{"compound": "LaNiO₄ (lanthanum nickel oxide)", "space_group": "P1̄", "system": "uniaxially strained by +2% along [001]", "method": "PET-OMat-S (machine-learned potential)", "V/N [Å3/atom]": 13}
{"compound": "intermetallic AuAgCu₂", "space_group": "I4/mmm", "method": "PET-MAD-S 1.6 (machine-learned potential)", "V/N [Å3/atom]": 14}
{"compound": "Rb₂NaBeF₆ (rubidium sodium beryllium fluoride)", "space_group": "Fm3̄m", "method": "PET-MAD-S 1.6 (machine-learned potential)", "V/N [Å3/atom]": 13}
{"compound": "BePbSn₂Te₄ (beryllium lead tin telluride)", "space_group": "P2/m", "method": "r2SCAN meta-GGA", "V/N [Å3/atom]": 30}
{"compound": "CsNaLiSb (cesium sodium lithium antimonide)", "space_group": "R3m", "method": "r2SCAN meta-GGA", "V/N [Å3/atom]": 39}
{"compound": "intermetallic MgLaCuZn", "space_group": "Imm2", "method": "r2SCAN+SOC", "V/N [Å3/atom]": 21}
{"compound": "PbCd₃Se₂Te₂", "space_group": "Cm", "method": "PET-OMat-S (machine-learned potential)", "V/N [Å3/atom]": 28}
{"compound": "HfV₂B₆ (hafnium vanadium boride)", "space_group": "P6/mmm", "method": "r2SCAN meta-GGA", "V/N [Å3/atom]": 9}
{"compound": "Na₂YScTe₄ (sodium yttrium scandium telluride)", "space_group": "P2/m", "method": "PBEsol+D3(BJ)-ATM", "V/N [Å3/atom]": 28}
{"compound": "Cd₄SnSb (cadmium tin antimonide)", "space_group": "P4/mmm", "method": "MACE-MPA-0 (machine-learned potential)", "V/N [Å3/atom]": 29}
{"compound": "In₄PAs₂Sb", "space_group": "P4̄m2", "method": "PET-OMAD-S (machine-learned potential)", "V/N [Å3/atom]": 29}
{"compound": "SnGe₃Si₆", "space_group": "Imm2", "method": "PET-MAD-S 1.6 (machine-learned potential)", "V/N [Å3/atom]": 22}
{"compound": "Y₃LuGa₃B (yttrium lutetium gallium boride)", "space_group": "Cm", "method": "SG4", "V/N [Å3/atom]": 21}
{"compound": "Ag₂CuSnS₄ (silver copper tin sulfide)", "space_group": "Fmm2", "method": "BEEF-vdW", "V/N [Å3/atom]": 23}
{"compound": "TaNiAl", "space_group": "Imma", "method": "DFT (PBEsol)", "V/N [Å3/atom]": 14}
{"compound": "FeO₄ (iron oxide)", "space_group": "I4̄2m", "system": "under 6 GPa", "method": "r2SCAN+D3(BJ)", "V/N [Å3/atom]": 11}
{"compound": "SnSb₂Te₄", "space_group": "R3̄m", "method": "r2SCAN+rVV10", "V/N [Å3/atom]": 33, "experiment": "volume = 31.94 Å³/atom (diffraction)"}
{"compound": "Ti2Si3C5", "space_group": "P3m1", "method": "r2SCAN meta-GGA", "V/N [Å3/atom]": 11}
{"compound": "VSbO5", "space_group": "C2/c", "method": "HISS", "V/N [Å3/atom]": 14}
{"compound": "FeIr3", "space_group": "P4/mmm", "method": "MACE-MPA-0 (machine-learned potential)", "V/N [Å3/atom]": 14}
{"compound": "Na2BaSnCl6", "space_group": "R3", "method": "DFT-LDA", "V/N [Å3/atom]": 27}
{"compound": "ThTeF₂", "space_group": "Pmmn", "method": "MS0", "V/N [Å3/atom]": 19}
{"compound": "intermetallic V₃Mo", "space_group": "Fm3̄m", "method": "DFT (PBEsol)", "V/N [Å3/atom]": 14}
{"compound": "Sn₂Ge₃S₂Se₃", "space_group": "R3m", "system": "under 1 GPa", "method": "HSE06 hybrid DFT", "V/N [Å3/atom]": 23}
{"compound": "In3S", "space_group": "R-3m", "method": "LAK", "V/N [Å3/atom]": 28}
{"compound": "NiCN2", "space_group": "P-6m2", "system": "at 4 GPa", "method": "BEEF-vdW", "V/N [Å3/atom]": 10, "experiment": "NiCN2 (P63/mmc) at ambient pressure: volume = 9.98 Å³/atom (293 K, diffraction)"}
{"compound": "CuAgAl2Te4", "space_group": "I-4", "method": "mBEEF", "V/N [Å3/atom]": 29}
{"compound": "wurtzite ZnO", "space_group": "P6₃mc", "system": "under biaxial strain of -3% in the (101̄0) plane", "method": "r2SCAN meta-GGA", "V/N [Å3/atom]": 12, "experiment": "unstrained ZnO (P63mc): volume = 11.80 Å³/atom (diffraction)"}
{"compound": "In4NPAs2", "space_group": "R3m", "system": "-2% uniaxial strain along [1-100]", "method": "r2SCAN meta-GGA", "V/N [Å3/atom]": 24}
{"compound": "intermetallic ZrTiPt", "space_group": "Imma", "method": "DFT (PBEsol)", "V/N [Å3/atom]": 17}
{"compound": "Nb₃Te₂ (niobium telluride)", "space_group": "I4/mmm", "system": "under biaxial strain of -2% in the (001) plane", "method": "HSE06+D3(BJ)", "V/N [Å3/atom]": 20}
{"compound": "intermetallic CaIn₃Al", "space_group": "I4mm", "system": "under 2 GPa", "method": "r2SCAN meta-GGA", "V/N [Å3/atom]": 25}